Simulation summary

Q: What does HSE06 give for Al5AsSb4 (space group R3m) ((0001)-plane biaxial strain: -0.8%)?
A: The theoretical lowest direct bandgap is 1.108 eV.

Task: estimate the rVV10 result for SnHgSe2 (space group P6_3mc).
Answer: theoretical lowest direct bandgap 0.441 eV

Task: estimate the HSE06 result for TlGaSSe (space group C2/m) (uniaxial strain ∥ [100]: +3%).
Answer: theoretical lowest direct bandgap 1.334 eV

Q: What does DD-RSH-CAM give for Al2Cu2S2TeSe (space group Cm)?
A: The theoretical lowest direct bandgap is 1.148 eV.

Task: estimate the DD-r²SCANH result for Mg4SSe3 (space group Pm-3m) (uniaxial strain ∥ [001]: -1%).
Answer: theoretical lowest direct bandgap 3.398 eV

Task: estimate the HSE06 result for NaScAg2Cl6 (space group R3) ((0001)-plane biaxial strain: +1.5%, cell clamped out of plane).
Answer: theoretical lowest direct bandgap 4.452 eV

Q: What does B3PW91 give for SnSi7 (space group Amm2) (+0.75% uniaxial strain along [001])?
A: The theoretical lowest direct bandgap is 1.447 eV.

Task: estimate the M08-SO result for MgTlO6I (space group P312) (under an applied pressure of 12 GPa).
Answer: theoretical lowest direct bandgap 6.066 eV

Q: What does rSCAN give for Rb2AuH5 (space group I4mm) (at the lattice parameters of Cs2AuH5)?
A: The theoretical lowest direct bandgap is 1.997 eV.

Task: estimate the evGW@r²SCAN result for GaPOS3 (space group P1) (uniaxial strain ∥ [001]: -2.4%).
Answer: theoretical lowest direct bandgap 5.445 eV

Q: What does evGW0@r²SCAN give for wurtzite InAs (space group P63mc) (-0.8% uniaxial strain along [0001])?
A: The theoretical lowest direct bandgap is 0.419 eV.
As measured, InAs (wurtzite, P63mc) has a band gap of 0.48 eV (nanostructure, 10 K, polarized photocurrent spectroscopy).

Task: estimate the mBEEF result for Bi2OS2 (space group P4/nmm) ((001)-plane biaxial strain: +2%).
Answer: theoretical lowest direct bandgap 1.082 eV
In experiments on unstrained Bi2OS2 (tetragonal layered, CeOBiS2 type, P4/nmm), the band gap is 0.99 eV (powder, diffuse reflectance).